Calculated properties

| Formula | Space group | lab value | Functional | Remark | Formation energy [eV/atom] |
|---|---|---|---|---|---|
| Ti₄RuAu | P4/mmm | - | optPBE-vdW | - | -0.44 |
| Nb6Ga2C | I4/mmm | - | PET-OMat-S (machine-learned potential) | - | -0.22 |
| CrSn₁₂ | Im3̄ | - | AM05 | - | 0.08 |
| BeAg₂F₄ | I4̄2m | - | SCAN | - | -2.13 |
| ordered NaIn₀.₅Al₀.₅Se₂ | I4̄ | - | WC | - | -0.94 |
| Co₂Pt₂Cu | Imm2 | - | PBEsol | - | 0.01 |
| D022-type Ni₃Al | - | Ni3Al (cubic, Pm-3m): formation enthalpy = -153.1 kJ/mol (298 K) | OFR2 | - | -0.39 |
| Co3GeSi | Cmcm | - | AM05 | doubtful: it includes the strain energy of another functional's geometry | -0.30 |
| PtSn2Ta2S10 | P-3m1 | - | HSE06+D3(BJ) | doubtful: it includes the strain energy of another functional's geometry | -0.77 |
| Heusler TiCo2Sn | Fm-3m | formation enthalpy = -154 kJ/mol (powder, 298 K, high-temperature direct synthesis calorimetry) | LDA | doubtful: it includes the strain energy of another functional's geometry | -0.39 |
| ordered Ga₀.₈₇₅Al₀.₁₂₅Te | P3m1 | - | HSE06+D3(BJ) | - | -0.40 |
| NpZn₃ | Pm3̄m | - | PBEsol | not the ground state | 0.44 |